Compound & Space group & System & Functional & Result & measured \\
\hline
rhombohedral Ga$_{7}$Ag$_{2}$LaCa$_{2}$ & R$\bar{3}$m, No. 166 & - & SevenNet-0 (machine-learned potential) & average volume per atom 20.5 Å³/atom & - \\
Pd2CuIn & P4/mmm & +2% biaxial strain in the (110) plane & r²SCAN & lattice strain Δd/d$_{0}$ of the (110) planes -1.679 % & - \\
C11H15CuCl2N2O2 & P1 & - & PBEsol+DMFT & max. long-lived d moment (PM state) 0.042 μB; maximum instantaneous local moment of a d shell 0.741 μB & - \\
NiMoO4 & Cmcm & spins up-up-down-down & r²SCAN & maximum site-projected spin moment 1.639 μB; total energy relative to the ferromagnetically initialised calculation -6.459 meV per Ni atom & NiMoO4 (C2/m): ordered moment = 1.62 μB (for Ni, 1.5 K, neutron powder diffraction) \\
Sr2AlBiO6 & I4/m & - & OFR2 & average volume per atom 12.5 Å³/atom & - \\
rhombohedral Cd$_{3}$PbS$_{3}$Se & R3m, No. 160 & pressure: 4 GPa & PBEsol & calculated VBM–CBM gap 1.04 eV & - \\
chalcopyrite AlAgSe$_{2}$ & I$\bar{4}$2d, No. 122 & uniaxially strained by -0.5% along [001] & HSE06 & average volume per atom 24.7 Å³/atom & unstrained AlAgSe2 (I-42d): volume = 23.83 Å³/atom (diffraction) \\
r-BN & - & under +4.5% shear between [1$\bar{1}$00] and [11$\bar{2}$0] & vdW-DF-C09 & calculated direct band gap 4.651 eV & BN (hexagonal (layered), P63/mmc): smallest direct gap = 6.42 eV (film, 300 K, photocurrent excitation spectroscopy) \\